Simulation summary

Calculations on cubic Sr3GeO5 [P-43m] with r2SCAN yield a C11 of 118 GPa, a C12 of 76.7 GPa and a C44 of 48.4 GPa. With r2SCAN, we obtain for monoclinic SrGeS2 [Pm] a C44 of 34.2 GPa, a C55 of 21.7 GPa, a C66 of 43.9 GPa, a C15 of -7.4 GPa, a C25 of -0.4 GPa and a C35 of -6.7 GPa. With r2SCAN+U and HSE06, we obtain for monoclinic Sr3Co2NbO9 [C2] a C11 of 264 GPa, a C12 of 80.1 GPa, a C13 of 79.9 GPa, a C22 of 257 GPa, a C23 of 81.6 GPa and a C33 of 276 GPa. Calculations on zinc-blende indium phosphide with r2SCAN+rVV10 and r2SCAN yield a C11 of 99.8 GPa, a C12 of 56.5 GPa and a C44 of 45.7 GPa. Experimentally, it has a C11 of 102.2 GPa (single crystal, 298 K), a C12 of 57.6 GPa (single crystal, 298 K) and a C44 of 46 GPa.